Calculated properties

Ta5Mn4Ru [P4/mmm, No. 123]; r2SCAN; interband ε2 (0.5 eV) 23; interband ε2 (0.75 eV) 16; interband ε2 (1 eV) 16; interband ε2 (1.25 eV) 18; interband ε2 (1.5 eV) 23; interband ε2 (2 eV) 34
Ru4InSn6 [I-42m, No. 121]; r2SCAN; electrons per atom (filled shells, Sn 5s) 1.4; band centre from the Fermi level (filled shells, Sn 5s) -7.21 eV; electrons per atom (filled shells, Sn 5p) 2.4; band centre from the Fermi level (filled shells, Sn 5p) -3.00 eV
Li2PuN2 [P-3m1, No. 164]; r2SCAN; interband ε2 (0.5 eV) 4.3; interband ε2 (0.75 eV) 8.1; interband ε2 (1 eV) 8.4; interband ε2 (1.25 eV) 7.3; interband ε2 (1.5 eV) 7.0; interband ε2 (2 eV) 4.0
KTP-type rubidium titanyl arsenate; r2SCAN shifted to the HSE06 gap; refractive index at 589 nm (along a) 1.87; refractive index at 589 nm (along b) 1.86; refractive index at 589 nm (along c) 1.93 [lab value: refractive index = 1.9185 (single crystal, at 632.8 nm, greatest principal value, 293 K), refractive index = 1.8456 (single crystal, at 587.56 nm, middle principal value, 293 K)]
AgRuF6 [R-3]; r2SCAN shifted to the HSE06 gap; refractive index at 589 nm (across c) 3.79; refractive index at 589 nm (along c) 4.87
Ba3Si2As4 [C2/c, No. 15]; r2SCAN+rVV10; field gradient Vzz (Si) 2.81 ×10²¹ V/m²; field gradient's asymmetry (Si) 0.74
Ba2BeZrS5 [Cmc21, No. 36]; HSE06; theoretical band gap 1.79 eV
La6PtZn5 [Cmmm, No. 65]; r2SCAN; plasma frequency 3.14 eV; rms Fermi velocity 3.61 ×10⁵ m/s; resistivity times mean free path 21.1 ×10⁻¹⁶ Ω m²; lowest plasma frequency 3.04 eV; highest plasma frequency 3.18 eV; resistivity times mean free path along best axis 20.6 ×10⁻¹⁶ Ω m²
Cs3Ce2NpTe6 [C2/m, No. 12]; r2SCAN+rVV10; net moment 0.00 μB per atom
C6H5FN2O [P21/c]; r2SCAN+rVV10; volume 9.7 Å³ per atom [lab value: volume = 10.53 Å³/atom (293 K, diffraction)]
Na3Pu3SnSe8 [R-3m, No. 166]; r2SCAN+rVV10; energy of formation -1.48 eV per atom
KAgGeF6 [P312, No. 149]; r2SCAN; electron density of states mass 0.65 m_e; effective density of conduction states at 300 K 1.3e+19 per cm³; distance to the next conduction band 3.70 eV; hole mass 44 m_e; hole density of states mass 35 m_e; effective density of valence states at 300 K 5.2e+21 per cm³